Computed values

Crystal  Space group  Case  Theory  Result  lab value
stannite Cu2CdSnS4  I-42m  -  r2SCAN  electron effective mass 0.10 mₑ  -
MgCd2TeO6  P21/c  -  DD-r2SCANH with spin-orbit coupling  computed band gap Eg 4.59 eV  -
K4CuO2Br  Cmmm  -  a learned potential, harmonic, on a structure that the potential relaxed and DFT didn't  wavenumber of the lowest-lying q = 0 optical phonon computed with an ML potential (negative for an unstable mode) 74 cm⁻¹; highest zone-centre mode wavenumber from an ML force field neglecting LO/TO splitting 604 cm⁻¹; minimum phonon frequency over cell-doubling q-points with a machine-learned interatomic potential (negative values denote imaginary frequencies) 15 cm⁻¹; largest imaginary phonon frequency from a machine-learning potential (given as negative, 0 if none) 0 cm⁻¹; highest phonon frequency from a machine-learned interatomic potential 651 cm⁻¹; mean phonon frequency ⟨ω⟩ (MLIP) 176 cm⁻¹  -
LiTlTe  P4/nmm  -  r2SCAN+rVV10  density 6.66 g/cc; formation energy with respect to competing phases 29 meV per atom; cohesive energy Ec 2.89 eV atom⁻¹  -
HgCd2Br6  P-31m  -  r2SCAN+rVV10  E_f -0.87 eV atom⁻¹  -
La2CF  Fd-3m  -  r2SCAN  magnetic moment 0.00 Bohr magnetons per atom  -
tantalum trisulfide  P21/m  -  r2SCAN  lowest plasma energy ħω_p over all polarisations 1.29 eV; solar absorptivity of a planar surface 55 %; LSPR quality factor −ε′/ε″ (λ = 633 nm) 0.00; spectral reflectance at 633 nm 44 %; daylight transmittance at a film thickness of 10 nm 58 %  -
CrVO4-type indium phosphate  -  -  HSE06  computed min. direct gap 4.60 eV  -
YCuTe2  P3m1  -  r2SCAN  static dielectric constant 16.8  -
YSb3  Pm-3m  -  r2SCAN  magnetic moment 0.00 Bohr magnetons per atom  -
CsSb2F7  P2  treated as non-magnetic  r2SCAN  V/N 21.6 Å³ per atom  CsSb2F7 (C2/c): volume 18.57 Å³/atom (diffraction)
Pt2HfAl  P63/mmc  -  PBEsol with the coupling to phonons  linear specific heat coefficient 6.95 mJ/(mol K²)  -
Li2H  R-3m  -  r2SCAN, from the optical spectrum  Drude plasma frequency 4.82 eV  -
BaMg2S3  Cc  -  r2SCAN  high-frequency relative permittivity 4.20; lowest zone-centre optical mode frequency 66 cm⁻¹; highest zone-centre vibrational frequency including the LO shift 413 cm⁻¹; mean wavenumber of the polar vibrational modes 144 cm⁻¹  -
KAu2Zn3  P6/mmm  -  r2SCAN  density 8.59 g/cc; cohesive energy Ec 2.25 eV atom⁻¹; Fermi-level density of states 0.229 per eV per atom  -
CsMn2P2  I4/mmm  -  r2SCAN  maximum atomic magnetic moment μ_max 3.50 μB; magnetization 0.00 T; magnitude of the spin polarisation of the Fermi-level density of states 0.0 %; energy by which FM order is favored over the best competing order -258 meV per magnetic atom  ordered moment 2.94 μB (for Mn, 3.5 K, neutron powder diffraction)